With r2SCAN meta-GGA, we obtain for an ultrathin sheet of Nb2S3Se a work function of 6.0 eV.
With DFT (PBE), we obtain for rock-salt LaP (Fm-3m) a volume of 28 Å³ per atom. Experiment gives LaP (Fm-3m) a volume of 27.34 Å³/atom (diffraction).
Calculations on Ni3Fe2Mn (P4/mmm) with MEAM (force field) yield a volume of 12 Å³ per atom.
With RPBE, we obtain for LaMnO3 (R-3c) a largest spin moment on one atom of 3.668 μB. Measurements on LaMnO3 (orthorhombic, Pnma) find an ordered moment of 3.7 μB (for Mn, 4.2 K).
Calculations on Ca2RuO4 (Cmce) with DFT (PBEsol) (remark: doubtful) yield a volume of 12 Å³ per atom. Experimentally, Ca2RuO4 (Pbca) has a volume of 12.69 Å³/atom (diffraction).
Calculations on VWCN (P2/m) with r2SCAN meta-GGA yield a mean distance from the V site to its first shell of neighbours of 2.124 Å.
With DFT (PBEsol), we obtain for Au4V (I4/m) (+1.2% biaxial strain in the (110) plane) a density of states within about 0.2 eV of the Fermi level of 0.985 states/eV per atom, a spin polarisation near the Fermi level of 68.41 % and a largest spin moment on one atom of 1.896 μB. Experimentally, unstrained Au4V (I4/m) has an ordered moment of 1 μB (for V, pulsed-field magnetization).
With DFT (PBEsol), we obtain for Zn2MgO3 (I-4m2) (-2.4% biaxial strain in the (001) plane) a lowest optical phonon at the zone centre (negative if imaginary) of 110.7 cm⁻¹.
With DFT (PBE), we obtain for Bi2MnCa (P4/nmm) (-3% biaxial strain in the (110) plane, other dimensions held) a net magnetic moment of 0.0 μB per atom.
Calculations on tungsten(VI) oxide (P-421m) (at 8 GPa) with DFT (PBEsol) yield a calculated smallest direct gap of 1.148 eV. Experiment gives WO3 (P21/c) at ambient pressure a smallest direct gap of 3.5 eV (direct optical gap, photoelectrochemical).
Calculations on TiSc2ZnO6 (R3) with DFT-LDA yield a hole mass (harmonic mean over directions) of 1.570 m_e.
With PET-MAD-S 1.6 (machine-learned potential), we obtain for In5P2As2Sb (Imm2) a volume of 28 Å³ per atom.